First-principles data

crystal & symmetry & system & measured & functional & remark & highest zone-center phonon frequency [cm⁻¹] \\
\hline
2H-WSe2 & P63/mmc & - & highest zone-centre phonon = 310 cm⁻¹ (resonant Raman scattering) & PET-OMat-S+D3(BJ) (machine-learned potential) & without LO-TO splitting & 305 \\
ScInAl2Se6 & R3 & - & - & MACE-MPA-0 (machine-learned potential) & without LO-TO splitting & 266 \\
TlSr₂AsI₂ & No. 187 & - & - & PBE & without LO-TO splitting & 161 \\
Hg3ZnTe4 & P-4m2 & -1.2% biaxial strain in the (001) plane & - & PET-OMAD-S (machine-learned potential) & without LO-TO splitting & 176 \\
WTi & No. 65 & - & - & LDA & without LO-TO splitting & 244 \\
B2 CoAl & Pm-3m & at 5 GPa & - & revPBE & without LO-TO splitting & 346 \\
Zr₃Si₃N₈ & No. 146 & - & - & PBE & without LO-TO splitting & 886 \\
Al₂NiRh & No. 12 & - & - & PET-OMat-S (machine-learned potential) & without LO-TO splitting & 359 \\
AlInPAs & No. 25 & - & - & PBEsol & without LO-TO splitting & 399 \\
BiScO₄ & No. 82 & - & - & PBEsol & without LO-TO splitting & 787 \\
wurtzite InAs & P63mc & -2% uniaxial strain along [1-100] & InAs (P63mc): highest zone-centre phonon = 217.2 cm⁻¹ (nanostructure, 78 K, Raman scattering) & PET-OMAD-S (machine-learned potential) & without LO-TO splitting & 212 \\
MgHgSeTe & No. 160 & - & - & PBEsol & without LO-TO splitting & 248 \\
Zr₂TiHfO₈ & No. 121 & - & - & PBEsol & without LO-TO splitting & 733 \\
CsCd4P3 & R-3m & - & - & PET-OMat-S (machine-learned potential) & without LO-TO splitting & 260 \\
ordered Ge₀.₅Si₀.₅O₂ & No. 65 & - & - & PBEsol & without LO-TO splitting & 871 \\
WSiAs & P4/nmm & - & - & PET-OMAD-S (machine-learned potential) & without LO-TO splitting & 458 \\
ordered In₀.₅Ga₀.₅P & No. 156 & - & In0.5Ga0.5P (alloy, F-43m): highest zone-centre phonon = 372 cm⁻¹ (infrared transmission) & PET-OMAD-S (machine-learned potential) & without LO-TO splitting & 346 \\
RhTe₂ & No. 58 & - & - & PET-OMat-S (machine-learned potential) & without LO-TO splitting & 180 \\
Ba2ScTaO6 & P4/mmm & +1.5% uniaxial strain along [100], other dimensions held & - & PBEsol & without LO-TO splitting & 749 \\
ordered VSe₀.₅S₀.₅ & No. 12 & - & - & PET-MAD-S 1.6 (machine-learned potential) & without LO-TO splitting & 407 \\
SrMgSe2 & R-3m & -1.5% biaxial strain in the (0001) plane & - & PBEsol & without LO-TO splitting & 260 \\
ordered Zr₀.₂Hf₀.₈N & No. 166 & - & - & MACE-MPA-0 (machine-learned potential) & without LO-TO splitting & 460 \\
ZrAl₂BaO₆ & No. 155 & - & - & SevenNet-0 (machine-learned potential) & without LO-TO splitting & 755 \\
InGa2N3 & I-4m2 & +2% biaxial strain in the (001) plane, other dimensions held & - & PBEsol & without LO-TO splitting & 606 \\
PdP₂ & No. 15 & - & - & r2SCAN & without LO-TO splitting & 462 \\
Sc3GaN4 & C2/m & - & - & PBEsol & without LO-TO splitting & 642 \\
tetragonal Pt₂Si & - & +0.5% uniaxial strain along [001] & - & PBE & without LO-TO splitting & 321 \\
Ti₂LaNaO₆ & No. 225 & - & - & MACE-MPA-0 (machine-learned potential) & without LO-TO splitting & 855 \\
Cu2Al3 & P-3m1 & -0.8% biaxial strain in the (0001) plane & - & PBE & without LO-TO splitting & 339 \\
fluorite-type CoSi2 & Fm-3m & +1.5% biaxial strain in the (001) plane, other dimensions held & - & PET-OMAD-S (machine-learned potential) & without LO-TO splitting & 323 \\
ordered Ga₀.₆₂₅Al₀.₃₇₅Te & No. 156 & - & - & PET-MAD-S 1.6+D3(BJ) (machine-learned potential) & without LO-TO splitting & 393 \\
CdMg4S4Te & R3m & - & - & MACE-MPA-0 (machine-learned potential) & without LO-TO splitting & 364 \\